Computed values

## MgCdTe<sub>2</sub> in Cm
r2SCAN results
atomic volume: 34.5 A^3/atom

## SrCa<sub>2</sub>Cd in P4mm
PBEsol results
bulk modulus: 21 GPa

## SrCaY₂Au₄Zn₄ in C2/m, monoclinic, -1.2% biaxial strain in the (001) plane
r2SCAN results
atomic volume: 22.0 A^3/atom

## Ta<sub>4</sub>NbW in C2/m
r2SCAN results
minimum first-shell distance around Nb: 2.828 Å
largest Nb–ligand distance in the first coordination shell: 2.838 Å

## Sr<sub>2</sub>PdGa<sub>3</sub> in Pmm2
PBEsol results
remark: doubtful: it relaxed to a cell whose proportions differ from the given one's by over 8%
formation energy: -0.56 eV atom⁻¹

## Sn<sub>3</sub>Ge<sub>2</sub>Si in I-4m2
LDA results
remark: doubtful: it includes the strain energy of another functional's geometry
formation energy: 0.07 eV atom⁻¹

## CsHI<sub>2</sub> in C2/c
DD-r2SCANH results
calculated min. direct gap: 6.562 eV

## LaMoN3 in Pmc21, -1.6% uniaxial strain along [010]
PBEsol results
energy difference ΔE with respect to the unstrained lattice: 2.455 meV/atom
axial stress under uniaxial loading (tensile positive): -3.935 GPa

## Ga<sub>2</sub>Al<sub>4</sub>N<sub>3</sub>As<sub>3</sub> in P3m1
r2SCAN+rVV10+SOC results
density of states within about 0.4 eV of the Fermi energy: 0.062 states/eV per atom

## Cd2SeTe in P3m1
Stillinger-Weber (force field) results
lowest zone-center optical phonon frequency (negative if imaginary): 28.78 1/cm

## HfNi<sub>6</sub>Sn in P-6m2
PBEsol results
electrical resistivity at 300 K: 26.4 μΩ cm

## Ba<sub>2</sub>AlTaO<sub>6</sub> in Fm-3m
LDA results
Poisson's ratio ν<sub>H</sub> in the Hill approximation: 0.242
v<sub>L</sub> (polycrystal): 6.647 km/s
polycrystalline shear wave velocity: 3.875 km/s
Debye temperature from elastic wave velocities: 555.5 K

## IrBr<sub>3</sub> in C2/m
r2SCAN+rVV10 results
lowest zone-center optical phonon frequency (negative if imaginary): 81.12 1/cm

## HfSnS<sub>2</sub>Te<sub>2</sub> in P3m1
r2SCAN+D3(BJ) results
lowest zone-center optical phonon frequency (negative if imaginary): 22.48 1/cm

## Ta<sub>4</sub>AlGa<sub>3</sub>B<sub>4</sub> in Cm
PBEsol results
remark: doubtful: it relaxed to a cell whose proportions differ from the given one's by over 8%
atomic volume: 12.4 A^3/atom

## ZrAlGe in P-62m
PET-OMat-S (machine-learned potential) results
lowest zone-center optical phonon frequency (negative if imaginary): 92.87 1/cm

## VWAgPt in Pmmm
r2SCAN results
remark: without LO-TO splitting
maximum zone-center phonon frequency (no LO-TO splitting): 228 1/cm

## NaAlAsH in P6<sub>3</sub>mc, uniaxial [11-20] strain of -2%
WC results
energy difference ΔE with respect to the unstrained lattice: 2.110 meV/atom
axial stress under uniaxial loading (tensile positive): -1.768 GPa

## TiMn<sub>2</sub>Ga in Fm-3m, +1.2% biaxial strain parallel to (001)
r2SCAN+rVV10 results
remark: doubtful
net magnetization: 1.19 Bohr magnetons per atom

## Zr<sub>2</sub>As in I4/mmm, at 8 gigapascals
SevenNet-l3i5 (machine-learned potential) results
lowest zone-center optical phonon frequency (negative if imaginary): 102.8 1/cm

## CdTe, +1% biaxial strain parallel to (111)
vdW-DF2 results
atomic volume: 39.9 A^3/atom
lab value: unstrained CdTe (F-43m): volume 34.01 Å³/atom (diffraction)

## Al4Si in I4/m
r2SCAN results
calculated energy band gap: 0.00 eV

## ZrRu<sub>2</sub>Sn in Fm-3m
optPBE-vdW results
remark: without LO-TO splitting
maximum zone-center phonon frequency (no LO-TO splitting): 201 1/cm

## K<sub>2</sub>SrMgP<sub>2</sub> in P-4m2, constrained to the K<sub>2</sub>CaMgP<sub>2</sub> lattice
TASK results
calculated energy band gap: 3.26 eV